{"formula": "Na2RuTaO6", "sg": "P21/c", "xc": "DFT (r2SCAN)", "calculated minimum direct band gap [eV]": 0.82}
{"formula": "CoRuF6", "sg": "R-3", "xc": "DFT (PBE)", "largest site-resolved magnetic moment [Bohr magnetons]": 2.61, "volume magnetization μ0M [T]": 0.54, "absolute value of the spin polarization at EF [%]": 100, "energetic preference for ferromagnetism over the lowest-lying alternative ordering [meV per magnetic atom]": 12}
{"formula": "AgCuI2", "sg": "I-42d", "xc": "r2SCAN+rVV10", "mean atomic volume [A^3/atom]": 30.4}
{"formula": "trirutile lithium hexafluorogermanate", "xc": "r2SCAN+rVV10", "magnetic moment per atom [μ_B/atom]": 0.00}
{"formula": "La2YTiO6", "sg": "P21/c", "xc": "DFT (r2SCAN)", "mass density [g cm⁻³]": 6.12, "formation energy with respect to competing phases [meV/atom]": 45, "cohesive energy [eV/atom]": 6.98}
{"formula": "Cu2CdSiS4", "sg": "I-42m", "xc": "r2SCAN+rVV10", "magnetic moment per atom [μ_B/atom]": 0.00}
{"formula": "LiMgAs", "sg": "F-43m", "xc": "r2SCANh", "E_f [eV/atom]": -0.92}
{"formula": "Mn2TiO6", "sg": "P42/mnm", "xc": "DFT (r2SCAN)", "largest site-resolved magnetic moment [Bohr magnetons]": 2.41, "volume magnetization μ0M [T]": 0.00, "energetic preference for ferromagnetism over the lowest-lying alternative ordering [meV per magnetic atom]": -34}
{"formula": "Sr6NiZn3", "sg": "Immm", "xc": "DFT (r2SCAN)", "mean atomic volume [A^3/atom]": 33.6}
{"formula": "Cr2F7", "sg": "C2/c", "xc": "r2SCAN+U", "magnetic moment per atom [μ_B/atom]": 0.00}
{"formula": "La3RuI3", "sg": "P21/m", "xc": "r2SCAN+rVV10", "magnetic moment per atom [μ_B/atom]": 0.00}
{"formula": "lithium metaborate", "sg": "Pna21", "xc": "DFT (r2SCAN)", "mass density [g cm⁻³]": 2.21, "formation energy with respect to competing phases [meV/atom]": 21, "cohesive energy [eV/atom]": 5.90, "expt.": "LiBO2 (phase not stated): density 2.18 g/cm³ (298 K, monoclinic)"}
{"formula": "La2U2O9", "sg": "P-3m1", "xc": "r2SCAN, harmonic", "frequency of the lowest-lying optic mode at the Brillouin-zone centre (r²SCAN, imaginary taken as negative) [1/cm]": 56, "highest zone-centre mode frequency from r²SCAN, neglecting LO–TO splitting [1/cm]": 746, "lowest cell-doubling phonon frequency (r2SCAN, negative if imaginary) [1/cm]": 32, "r2SCAN most negative phonon frequency (0 if no imaginary modes) [1/cm]": 0, "ω_max (r2SCAN) [1/cm]": 800, "first moment of the normalized r2SCAN phonon density of states [1/cm]": 307}
{"formula": "Ba4CuFe3O12", "sg": "Im-3m", "xc": "r2SCAN+U", "mean atomic volume [A^3/atom]": 12.4}
{"formula": "Ti2OsSi", "sg": "F-43m", "xc": "DFT (PBE)", "largest site-resolved magnetic moment [Bohr magnetons]": 1.10, "volume magnetization μ0M [T]": 0.39, "absolute value of the spin polarization at EF [%]": 70, "energetic preference for ferromagnetism over the lowest-lying alternative ordering [meV per magnetic atom]": 80}
{"formula": "aluminium orthophosphate", "sg": "Cc", "xc": "r2SCAN0", "calculated minimum direct band gap [eV]": 8.83, "mass density [g cm⁻³]": 2.52, "formation energy with respect to competing phases [meV/atom]": 10, "expt.": "AlPO4 (trigonal, P3121): density 2.566 g/cm³ (293 K)"}
{"formula": "CeMn2Ga2C", "sg": "P4/mmm", "xc": "DFT (r2SCAN)", "largest site-resolved magnetic moment [Bohr magnetons]": 2.93, "volume magnetization μ0M [T]": 0.00, "absolute value of the spin polarization at EF [%]": 0.0, "energetic preference for ferromagnetism over the lowest-lying alternative ordering [meV per magnetic atom]": -34}
{"formula": "Pa2O4S", "sg": "R-3m", "case": "gap: HSE06, wavelength: 589, thickness: 500", "xc": "an independent-particle absorption spectrum (r2SCAN, shifted to HSE06's gap)", "calculated offset of the absorption edge above Eg [eV]": 0.19, "variation of the optical absorption onset with polarisation [eV]": 0.00, "abs. coeff. (589 nm) [per μm]": 0.00, "theoretical maximum solar cell efficiency for a film 500 nm thick [%]": 10.4, "589 nm refractive index": 3.17, "optical anisotropy Δn (589 nm)": 0.017}
{"formula": "Ti2ON", "sg": "I41/amd", "xc": "DFT (PBE)", "calculated VBM–CBM gap [eV]": 0.00}
{"formula": "manganous oxide", "sg": "R-3m", "xc": "DFT (PBE)", "E_f [eV/atom]": -1.25, "expt.": "MnO (cubic, Fm-3m): formation enthalpy -385 kJ/mol, or -2 eV/atom (298 K)"}
{"formula": "BeCN2", "sg": "Cmc21", "xc": "mBJ", "calculated TB-mBJ direct–fundamental bandgap difference ΔEg [eV]": 1.4}
{"formula": "L12 TaIr3(111) slab", "xc": "DFT (r2SCAN)", "E_surf [J m-2]": 2.92}
{"formula": "Rb6Cr5S8", "sg": "I4mm", "case": "element: Cr", "xc": "r2SCAN+U+V (U and V by linear response)", "maximum atomic moment m_max within r²SCAN+U+V [Bohr magnetons]": 3.47}
{"formula": "aurous iodide", "sg": "P42/ncm", "xc": "r2SCAN+rVV10", "mean atomic volume [A^3/atom]": 31.9, "expt.": "volume 32.48 Å³/atom (diffraction)"}